Computed values

compound	symmetry	method	remark	result	experimental value
monoclinic Li2VO3	C2/c	r2SCAN+U	-	largest atomic moment 0.78 μB; magnetisation 0.00 T; lead of parallel spins over the best other order -6 meV per magnetic atom	-
MnIn2O4	Fd-3m	r2SCAN+U	-	largest atomic moment 4.15 μB; magnetisation 0.00 T; lead of parallel spins over the best other order -11 meV per magnetic atom	-
MnAlB4	P6/mmm	r2SCAN meta-GGA	-	largest atomic moment 3.39 μB; magnetisation 0.00 T; size of the spin polarisation at Fermi level 0.00 %; lead of parallel spins over the best other order -43 meV per magnetic atom	-
V2F5	C2/c	r2SCAN meta-GGA	-	largest atomic moment 2.09 μB; magnetisation 0.67 T; lead of parallel spins over the best other order 3 meV per magnetic atom	-
orthorhombic GdTiO3	Pnma	r2SCAN meta-GGA	-	largest atomic moment 6.80 μB; magnetisation 1.19 T; lead of parallel spins over the best other order -35 meV per magnetic atom	net moment = 1.2 μB/atom (by magnetometry, on a single crystal)
tetragonal Cu6MnTaS8	P-4m2	r2SCAN meta-GGA	the magnetic order is undecided	largest atomic moment 2.27 μB; magnetisation 0.07 T; lead of parallel spins over the best other order 3 meV per magnetic atom	-
HfTa3N4	P-6m2	r2SCAN meta-GGA	the magnetic order is undecided	largest atomic moment 0.02 μB; magnetisation 0.04 T; size of the spin polarisation at Fermi level 0.00 %; lead of parallel spins over the best other order 0.0 meV per magnetic atom	-
triclinic LaTi(BO3)2	P-1	r2SCAN+U	the magnetic order is undecided	largest atomic moment 0.72 μB; magnetisation 0.10 T; lead of parallel spins over the best other order 0.0 meV per magnetic atom	-